Calculated properties

PbCu2O2 (C2/c) (temperature: 300) was studied in Boltzmann equation in PET-MAD, on a structure that the potential relaxed and DFT didn't, where its direction-averaged lattice thermal conductivity at 300 K from the phonon BTE with a machine-learning interatomic potential equals 3.09 W m⁻¹ K⁻¹, its lattice thermal conductivity (LTC) along the highest-LTC direction, MLFF-based BTE, 300 K equals 3.77 W m⁻¹ K⁻¹, its κL along the lowest-κ direction at 300 K (MLIP, BTE) equals 2.62 W m⁻¹ K⁻¹, its κL,max/κL,min at 300 K (MLIP, BTE) equals 1.44, its isotopically pure mean κL at 300 K (MLIP, BTE) equals 3.11 W m⁻¹ K⁻¹ and its avg. phonon linewidth/frequency (300 K, BTE, ML potential) equals 2.04 %.

Within Boltzmann equation in PET-MAD, on a structure that the potential relaxed and DFT didn't, hexagonal LiScSn3O8 (No. 186) (temperature: 300) is found to have a direction-averaged lattice thermal conductivity at 300 K from the phonon BTE with a machine-learning interatomic potential of 13.35 W m⁻¹ K⁻¹, a lattice thermal conductivity (LTC) along the highest-LTC direction, MLFF-based BTE, 300 K of 15.27 W m⁻¹ K⁻¹, a κL along the lowest-κ direction at 300 K (MLIP, BTE) of 9.52 W m⁻¹ K⁻¹, a κL,max/κL,min at 300 K (MLIP, BTE) of 1.60, an isotopically pure mean κL at 300 K (MLIP, BTE) of 13.76 W m⁻¹ K⁻¹ and an avg. phonon linewidth/frequency (300 K, BTE, ML potential) of 1.06 %.

Within Boltzmann equation in PET-MAD, on a structure that the potential relaxed and DFT didn't, tetragonal Bi2CuO4 (No. 130) (temperature: 300) is found to have a direction-averaged lattice thermal conductivity at 300 K from the phonon BTE with a machine-learning interatomic potential of 3.48 W m⁻¹ K⁻¹, a lattice thermal conductivity (LTC) along the highest-LTC direction, MLFF-based BTE, 300 K of 3.73 W m⁻¹ K⁻¹, a κL along the lowest-κ direction at 300 K (MLIP, BTE) of 3.35 W m⁻¹ K⁻¹, a κL,max/κL,min at 300 K (MLIP, BTE) of 1.11, an isotopically pure mean κL at 300 K (MLIP, BTE) of 3.48 W m⁻¹ K⁻¹ and an avg. phonon linewidth/frequency (300 K, BTE, ML potential) of 3.20 %.

alpha-Zn3P2 (P42/nmc) (temperature: 300) was studied in Boltzmann equation in PET-MAD, on a structure that the potential relaxed and DFT didn't, where its direction-averaged lattice thermal conductivity at 300 K from the phonon BTE with a machine-learning interatomic potential equals 0.75 W m⁻¹ K⁻¹, its lattice thermal conductivity (LTC) along the highest-LTC direction, MLFF-based BTE, 300 K equals 0.84 W m⁻¹ K⁻¹, its κL along the lowest-κ direction at 300 K (MLIP, BTE) equals 0.57 W m⁻¹ K⁻¹, its κL,max/κL,min at 300 K (MLIP, BTE) equals 1.46, its isotopically pure mean κL at 300 K (MLIP, BTE) equals 0.75 W m⁻¹ K⁻¹ and its avg. phonon linewidth/frequency (300 K, BTE, ML potential) equals 7.00 %.

Within Boltzmann equation in PET-MAD, on a structure that the potential relaxed and DFT didn't, cubic ZnBe31O32 (No. 215) (temperature: 300) is found to have a direction-averaged lattice thermal conductivity at 300 K from the phonon BTE with a machine-learning interatomic potential of 81.63 W m⁻¹ K⁻¹, a lattice thermal conductivity (LTC) along the highest-LTC direction, MLFF-based BTE, 300 K of 81.63 W m⁻¹ K⁻¹, a κL along the lowest-κ direction at 300 K (MLIP, BTE) of 81.63 W m⁻¹ K⁻¹, a κL,max/κL,min at 300 K (MLIP, BTE) of 1.00, an isotopically pure mean κL at 300 K (MLIP, BTE) of 83.55 W m⁻¹ K⁻¹ and an avg. phonon linewidth/frequency (300 K, BTE, ML potential) of 0.23 %.

Within Boltzmann equation in PET-MAD, on a structure that the potential relaxed and DFT didn't, K2AgAlAs2 (Ibam) (temperature: 300) is found to have a direction-averaged lattice thermal conductivity at 300 K from the phonon BTE with a machine-learning interatomic potential of 1.03 W m⁻¹ K⁻¹, a lattice thermal conductivity (LTC) along the highest-LTC direction, MLFF-based BTE, 300 K of 1.56 W m⁻¹ K⁻¹, a κL along the lowest-κ direction at 300 K (MLIP, BTE) of 0.69 W m⁻¹ K⁻¹, a κL,max/κL,min at 300 K (MLIP, BTE) of 2.26, an isotopically pure mean κL at 300 K (MLIP, BTE) of 1.03 W m⁻¹ K⁻¹ and an avg. phonon linewidth/frequency (300 K, BTE, ML potential) of 4.20 %.

tetragonal ordered Ge0.2Si0.8C (No. 82) (temperature: 300) was studied in Boltzmann equation in PET-MAD, on a structure that the potential relaxed and DFT didn't, where its direction-averaged lattice thermal conductivity at 300 K from the phonon BTE with a machine-learning interatomic potential equals 171.75 W m⁻¹ K⁻¹, its lattice thermal conductivity (LTC) along the highest-LTC direction, MLFF-based BTE, 300 K equals 175.27 W m⁻¹ K⁻¹, its κL along the lowest-κ direction at 300 K (MLIP, BTE) equals 164.71 W m⁻¹ K⁻¹, its κL,max/κL,min at 300 K (MLIP, BTE) equals 1.06, its isotopically pure mean κL at 300 K (MLIP, BTE) equals 207.69 W m⁻¹ K⁻¹ and its avg. phonon linewidth/frequency (300 K, BTE, ML potential) equals 0.19 %.

La2BiSb (P4/mmm) (temperature: 300) was studied in Boltzmann equation in PET-MAD, on a structure that the potential relaxed and DFT didn't, where its direction-averaged lattice thermal conductivity at 300 K from the phonon BTE with a machine-learning interatomic potential equals 7.22 W m⁻¹ K⁻¹, its lattice thermal conductivity (LTC) along the highest-LTC direction, MLFF-based BTE, 300 K equals 7.61 W m⁻¹ K⁻¹, its κL along the lowest-κ direction at 300 K (MLIP, BTE) equals 6.46 W m⁻¹ K⁻¹, its κL,max/κL,min at 300 K (MLIP, BTE) equals 1.18, its isotopically pure mean κL at 300 K (MLIP, BTE) equals 7.23 W m⁻¹ K⁻¹ and its avg. phonon linewidth/frequency (300 K, BTE, ML potential) equals 1.04 %.

cubic CdS (No. 216) (temperature: 300) was studied in Boltzmann equation in PET-MAD, on a structure that the potential relaxed and DFT didn't, where its direction-averaged lattice thermal conductivity at 300 K from the phonon BTE with a machine-learning interatomic potential equals 14.02 W m⁻¹ K⁻¹, its lattice thermal conductivity (LTC) along the highest-LTC direction, MLFF-based BTE, 300 K equals 14.02 W m⁻¹ K⁻¹, its κL along the lowest-κ direction at 300 K (MLIP, BTE) equals 14.02 W m⁻¹ K⁻¹, its κL,max/κL,min at 300 K (MLIP, BTE) equals 1.00, its isotopically pure mean κL at 300 K (MLIP, BTE) equals 14.75 W m⁻¹ K⁻¹ and its avg. phonon linewidth/frequency (300 K, BTE, ML potential) equals 1.03 %. Experiment gives CdS (P63mc) a thermal conductivity of 16 W/(m K) (300 K).

Cs2NaP3O9 (P213) (temperature: 300) was studied in Boltzmann equation in PET-MAD, on a structure that the potential relaxed and DFT didn't, where its direction-averaged lattice thermal conductivity at 300 K from the phonon BTE with a machine-learning interatomic potential equals 0.41 W m⁻¹ K⁻¹, its lattice thermal conductivity (LTC) along the highest-LTC direction, MLFF-based BTE, 300 K equals 0.41 W m⁻¹ K⁻¹, its κL along the lowest-κ direction at 300 K (MLIP, BTE) equals 0.41 W m⁻¹ K⁻¹, its κL,max/κL,min at 300 K (MLIP, BTE) equals 1.00, its isotopically pure mean κL at 300 K (MLIP, BTE) equals 0.41 W m⁻¹ K⁻¹ and its avg. phonon linewidth/frequency (300 K, BTE, ML potential) equals 6.60 %.

Within Boltzmann equation in PET-MAD, on a structure that the potential relaxed and DFT didn't, triclinic Cs4BiSb3 (No. 2) (temperature: 300) is found to have a direction-averaged lattice thermal conductivity at 300 K from the phonon BTE with a machine-learning interatomic potential of 0.31 W m⁻¹ K⁻¹, a lattice thermal conductivity (LTC) along the highest-LTC direction, MLFF-based BTE, 300 K of 0.42 W m⁻¹ K⁻¹, a κL along the lowest-κ direction at 300 K (MLIP, BTE) of 0.21 W m⁻¹ K⁻¹, a κL,max/κL,min at 300 K (MLIP, BTE) of 2.00, an isotopically pure mean κL at 300 K (MLIP, BTE) of 0.31 W m⁻¹ K⁻¹ and an avg. phonon linewidth/frequency (300 K, BTE, ML potential) of 4.54 %.

Fe2Al2As2O9 (Pbam) (temperature: 300) was studied in Boltzmann equation in PET-OMat, on a structure that the potential relaxed and DFT didn't, where its direction-averaged lattice thermal conductivity at 300 K from the phonon BTE with a machine-learning interatomic potential equals 6.89 W m⁻¹ K⁻¹, its κL along the lowest-κ direction at 300 K (MLIP, BTE) equals 4.99 W m⁻¹ K⁻¹, its isotopically pure mean κL at 300 K (MLIP, BTE) equals 6.90 W m⁻¹ K⁻¹, its avg. phonon linewidth/frequency (300 K, BTE, ML potential) equals 1.70 %, its off-diagonal share of the lattice thermal conductivity at 300 K in an MLIP-based BTE calculation equals 8.00 % and its relative contribution of four-phonon processes to the scattering of heat-carrying modes at 300 K, from the Boltzmann transport equation with a machine-learned potential equals 5.0 %.

orthorhombic Mg3SnGeAs4Se (No. 44) (temperature: 300) was studied in Boltzmann equation in PET-MAD, on a structure that the potential relaxed and DFT didn't, where its direction-averaged lattice thermal conductivity at 300 K from the phonon BTE with a machine-learning interatomic potential equals 13.80 W m⁻¹ K⁻¹, its lattice thermal conductivity (LTC) along the highest-LTC direction, MLFF-based BTE, 300 K equals 16.78 W m⁻¹ K⁻¹, its κL along the lowest-κ direction at 300 K (MLIP, BTE) equals 8.18 W m⁻¹ K⁻¹, its κL,max/κL,min at 300 K (MLIP, BTE) equals 2.05, its isotopically pure mean κL at 300 K (MLIP, BTE) equals 14.37 W m⁻¹ K⁻¹ and its avg. phonon linewidth/frequency (300 K, BTE, ML potential) equals 0.60 %.

rhombohedral MnZrB2O6 (No. 148) (temperature: 300) was studied in Boltzmann equation in PET-OMat, on a structure that the potential relaxed and DFT didn't, where its direction-averaged lattice thermal conductivity at 300 K from the phonon BTE with a machine-learning interatomic potential equals 5.34 W m⁻¹ K⁻¹, its lattice thermal conductivity (LTC) along the highest-LTC direction, MLFF-based BTE, 300 K equals 5.64 W m⁻¹ K⁻¹, its κL along the lowest-κ direction at 300 K (MLIP, BTE) equals 4.75 W m⁻¹ K⁻¹, its κL,max/κL,min at 300 K (MLIP, BTE) equals 1.19, its isotopically pure mean κL at 300 K (MLIP, BTE) equals 5.46 W m⁻¹ K⁻¹ and its avg. phonon linewidth/frequency (300 K, BTE, ML potential) equals 1.93 %.

cubic MoSBr (No. 216) (temperature: 300) was studied in Boltzmann equation in PET-MAD, on a structure that the potential relaxed and DFT didn't, where its direction-averaged lattice thermal conductivity at 300 K from the phonon BTE with a machine-learning interatomic potential equals 4.14 W m⁻¹ K⁻¹, its lattice thermal conductivity (LTC) along the highest-LTC direction, MLFF-based BTE, 300 K equals 4.14 W m⁻¹ K⁻¹, its κL along the lowest-κ direction at 300 K (MLIP, BTE) equals 4.14 W m⁻¹ K⁻¹, its κL,max/κL,min at 300 K (MLIP, BTE) equals 1.00, its isotopically pure mean κL at 300 K (MLIP, BTE) equals 4.20 W m⁻¹ K⁻¹ and its avg. phonon linewidth/frequency (300 K, BTE, ML potential) equals 1.08 %.

Within Boltzmann equation in PET-MAD, on a structure that the potential relaxed and DFT didn't, orthorhombic MgB2C2 (No. 58) (temperature: 300) is found to have a direction-averaged lattice thermal conductivity at 300 K from the phonon BTE with a machine-learning interatomic potential of 44.09 W m⁻¹ K⁻¹, a lattice thermal conductivity (LTC) along the highest-LTC direction, MLFF-based BTE, 300 K of 75.31 W m⁻¹ K⁻¹, a κL along the lowest-κ direction at 300 K (MLIP, BTE) of 12.36 W m⁻¹ K⁻¹, a κL,max/κL,min at 300 K (MLIP, BTE) of 6.09, an isotopically pure mean κL at 300 K (MLIP, BTE) of 51.12 W m⁻¹ K⁻¹ and an avg. phonon linewidth/frequency (300 K, BTE, ML potential) of 0.82 %.